With optB88-vdW, we obtain for a neutral Ta monovacancy (V_Ta) (site 2 of 2) in ordered HfTaSe₃.₅Te₀.₅ in Pm (24-atom cell, from the pure elements) (remark: doubtful: it includes the strain energy of another functional's geometry) a defect formation energy of 2.79 eV. Calculations on the (110) surface of Ta5Ru3 in P4/mmm (4.5 Å film) with DFT (PBEsol) yield a work function of 4.44 eV. With r2SCAN meta-GGA, we obtain for Sn substituting for Mg in Mg3Zr4 in P63/m (1 in 12) a density of states within about 0.4 eV of the Fermi level of 0.766 states/eV per atom. Calculations on Ru₆Pt in P3̄m1 with HSE06 hybrid DFT yield an elastic constant C33 of 621.5 GPa, an elastic constant C44 of 137.8 GPa and a Poisson's ratio (Hill average) of 0.293. With r2SCAN meta-GGA, we obtain for KSbP2O8 in R-3 a lattice constant a of 4.783 Å and a lattice constant c of 25.45 Å. In experiments on KSbP2O8 (R-3), a = 4.762, c = 25.409 Å. Calculations on Mg₂SbAsSe₆ in R3 with r2SCAN+D3(BJ) yield an energy of formation of -0.61 eV/atom. With DFT (PBEsol), we obtain for a film with its surfaces parallel to the (100) planes of TaVMo (about 8 Å thick (on the ordered crystal's own axes), with Cr for the outermost V) a work function of 3.83 eV. Calculations on Ca₅Zn₄Ga in P4/mmm with SG4 (remark: doubtful: it includes the strain energy of another functional's geometry) yield an energy of formation of -0.22 eV/atom.